Computed values

Formula  Space group  Case  measured  Functional  Remark  Result
In2SeS  R3m  sheet, 2 layers  -  PBE0@PBE  doubtful  E_vac − E_VBM 6.80 eV
cubic antiperovskite Na3OBr  -  -  -  PBE  -  hole conductivity effective mass (directional harmonic mean) 1.425 m_e
TaAsO5  Pnma  -  -  PBE  -  ΔE_f -2.04 eV/atom
W2NbTaS7O  Cm, monoclinic  -  -  r2SCAN  -  D_calc 6.609 g cm⁻³; mean nearest-neighbour distance 2.266 angstrom; cell parameter a 7.981 angstrom; cell parameter along the b axis 8.379 angstrom; length of lattice vector c 6.628 angstrom; conventional unit-cell parameter β 91.03 °
Ga3AlO6  Cm, monoclinic  -  Al0.5Ga1.5O3 (alloy, monoclinic beta, C2/m): band gap 5.15 eV (film, XPS energy loss onset)  HSE06@PBE  -  calculated electronic band gap 4.49 eV
InGaAsSb  Pmm2  neutral As-on-Sb antisite, 32-atom cell  -  PBEsol  -  average outward displacement of the defect's nearest neighbors -0.133 angstrom; maximum host-atom displacement 0.135 angstrom
Al4Se3S  P3m1, trigonal  neutral aluminum vacancy (site 2 of 4), 32-atom supercell  -  vdW-DF-cx  doubtful: the moment doesn't fit the electron count, so bands are partly filled on this k-mesh  M_tot per cell 0.556 Bohr magnetons; largest on-site spin moment 0.051 Bohr magnetons
(10-10) Ti2ZrN3 surface  P-3m1, trigonal  10.6 Å thick film  -  WC  doubtful: it includes the strain energy of another functional's geometry  surface energy per unit area 2.82 J/m²
TaNbN2  Imm2  neutral N interstitial, 32-atom cell, from the pure elements  -  r²SCAN+rVV10  doubtful: it includes the strain energy of another functional's geometry  energy of formation 4.23 eV
Zn4CdS3Se2  Cm, monoclinic  arsenic substituting for selenium (site 2 of 2), substituted fraction x = 1/6  -  LDA  -  cell parameter a 6.696 angstrom; cell parameter along the b axis 3.866 angstrom; length of lattice vector c 16.25 angstrom; mean dopant–neighbour distance over the 4 closest atoms 2.361 angstrom; relative change in mean atomic volume -0.280 %
Pd2GeSi  Pmma, orthorhombic  -  -  PBEsol  -  density of electronic states g(E) within roughly 0.2 eV on either side of the Fermi level 0.243 states/eV per atom
W4S5Se3  Cm, monoclinic  free-standing 2D crystal, 1 monolayer  -  HSE06@PBE  doubtful  electron affinity 3.01 eV